compound	space group	system	method	remark	result	experimental value
triclinic BaSrY$_2$O$_5$	P$\bar{1}$, no. 2	-	HSEsol	-	computed band-gap energy 4.5 eV	-
monoclinic C$_6$H$_4$N$_2$O	P2$_1$/c, no. 14	pressure: 0.5 GPa	r2SCAN+D3(BJ)	-	average volume per atom 10 Å³ per atom	C6H4N2O (P21/c) at ambient pressure: volume 10.66 Å³/atom (295 K, diffraction)
ZnHgSeTe	P3m1	-	PET-MAD-S 1.6 (machine-learned potential)	-	average volume per atom 29 Å³ per atom	-
cubic SrZn$_4$Sn	F$\bar{4}$3m, no. 216	-	AM05	-	average volume per atom 20 Å³ per atom	-
tetragonal Mn$_2$FeIr$_2$CoGa$_2$	P$\bar{4}$m2, no. 115	-	PBEsol+DMFT	-	highest long-lived on-site d-electron moment in the paramagnetic (PM) phase 3.269 μ_B; largest unscreened (instantaneous) d-shell local moment 3.492 μ_B	-
Zn4S2SeTe	P4/mmm	-	DFT (PBEsol)	-	E$_{form}$ -0.3 eV per atom	-
tetragonal UIr$_2$Ge$_2$	I4/mmm, no. 139	(001) in-plane biaxial strain of +3%, no out-of-plane cell relaxation	HSEsol	not the ground state	computed band-gap energy 0.0 eV	-
rhombohedral In$_5$NP$_2$As$_2$	R3m, no. 160	-	PET-OMAD-S (machine-learned potential)	-	E$_{form}$ 0.0 eV per atom	-